Calculated properties

Sb4Te3 (space group R-3m), (10-14)-oriented surface by r2SCAN+D4 -> surface energy 0.4 J/m2
ZnPdP2O7 (space group Imma) by r²SCAN -> volume 11 Å³/atom
LiNbO3-type zinc metatitanate (space group R3c), face: (1 1 0), atoms: as cut by a search for surface states (r2SCAN) -> theoretical part of the gap that surface states fill 1.21 eV, theoretical reach of filled surface states into the gap 0.87 eV, theoretical reach of empty surface states into the gap 0.34 eV
HfGeTe4 (space group Cmc21) by G0W0@r2SCAN -> theoretical band gap by G0W0 0.76 eV; vs measured: band gap 0.6 eV (UV-vis-NIR absorption)
HfTiRe (space group Imma), (103) surface by r²SCAN -> work function 3.8 eV
Y2ZnSe4 spinel by r²SCAN -> energy of formation -1.8 eV/atom
LaAu2 (space group P6/mmm), (11-22)-oriented surface by r²SCAN -> work function 3.2 eV
CdSn2Te3 (space group P-3m1), (0001)-oriented surface by r2SCAN+rVV10 -> surface energy 0.5 J/m2
Li2NiMn(PO4)2 (space group P21/m) by r2SCAN+U -> energy of formation -2.4 eV/atom
Y3SbTe2 (space group Immm) by r2SCAN+rVV10 -> bulk modulus 66 GPa
La2Be2GeO7 (space group P-421m) by r²SCAN -> density 5.45 g/cm³, energy above competing phases -21 meV/atom, cohesive energy 6.37 eV/atom
sodium pentafluorotellurate(IV) (space group Pnma) by r2SCAN+rVV10 -> net moment 0.0 μB/atom
Ca4Zr3TaV8O32 (space group I-42m) by r²SCAN -> energy of formation -3.0 eV/atom
Bi2TeSe6 (space group C2/m) by r2SCAN+D4 -> barrier to sliding 1.45 meV/Å², barrier to sliding, at the harder gap if there are two 1.45 meV/Å²
K2Pb(SeO4)2 (space group R-3m) by r2SCAN+rVV10 -> net moment 0.0 μB/atom
ordered W0.75Mo0.25S2 (space group P-6m2) by r²SCAN -> net moment 0.0 μB/atom
monoclinic sodium metathioantimonite by r²SCAN -> density-of-states mass of the electrons 1.85 mₑ, density-of-states mass of the holes 0.42 mₑ, electrons' least distance to the next band, among the states near their edge 0.00 eV, electron mass in the lightest direction 0.25 mₑ, electron mass in the heaviest direction 5.09 mₑ, distance from the electrons' edge to the other spin's 0.00 eV
LTA-type zeolite silicon(IV) oxide, Se-on-Si substitution by the study of a defect in HSE06 (with r2SCAN's lattice and size correction) -> defect's donor level by HSE06, below the conduction-band bottom 6.36 eV, defect's acceptor level by HSE06, above the valence-band top 6.07 eV, defect's deepest level by HSE06, from the nearer band edge 1.28 eV
HfZr2Rh3 (space group Cmcm) by r2SCAN+rVV10 -> density 10.49 g/cm³, energy above competing phases 48 meV/atom, cohesive energy 6.88 eV/atom, states at Fermi level 0.64 per eV per atom
Hg8Cd3WTe8S4 (space group Cm) by r2SCAN+rVV10 -> bulk modulus 42 GPa
Mg14AlSb (space group P-6m2), (10-10)-oriented surface by r²SCAN -> surface energy 0.6 J/m2
magnesium metaniobate (space group C2/m) by r²SCAN -> shear modulus 50 GPa, Young's modulus 132 GPa
brucite Mg(OH)2 (space group P-3m1) by HSE -> theoretical band gap 6.5 eV
YAl3O6 (space group C2/c) by HSE -> theoretical band gap 6.2 eV
Pb2Bi2Po5 (space group P-3m1) by r2SCAN+rVV10 -> density 9.43 g/cm³, energy above competing phases 7 meV/atom, cohesive energy 2.83 eV/atom
CsPbPS4 (space group Pnma) by r²SCAN -> depth of the self-trapped hole's level 1.46 eV, hole self-trapping energy 0.44 eV
Ag3ZnF6 (space group P21/c) by a learned potential, on slabs that it relaxed and DFT didn't -> mean surface energy of the equilibrium shape, from slabs that a learned potential relaxed and DFT didn't 0.48 J/m², share of the equilibrium shape on its main form of face, from slabs that a learned potential relaxed and DFT didn't 39 %, flatness of the equilibrium shape, from slabs that a learned potential relaxed and DFT didn't 1.24, elongation of the equilibrium shape, from slabs that a learned potential relaxed and DFT didn't 1.084, sphericity of the equilibrium shape, from slabs that a learned potential relaxed and DFT didn't 0.93
Sc4AgZn3 (space group R-3m), (0001)-oriented surface by r²SCAN -> work function 3.2 eV
Mg2BN2Br (space group C2/c), (001)-oriented surface by r²SCAN -> surface energy 0.6 J/m2
ilmenite-type ZnGeO3 (space group R-3) by HSE -> net moment 0.0 μB/atom
Cu4HfTe4 (space group I-42m) by the study of doping limits (r2SCAN+rVV10, against HSE06's band edges) -> n-type doping limit below the conduction-band bottom 1.12 eV, p-type doping limit above the valence-band top 0.01 eV
CdIn2GeAs4 (space group I-42m), (110)-oriented surface by r2SCAN+rVV10 -> surface energy 0.7 J/m2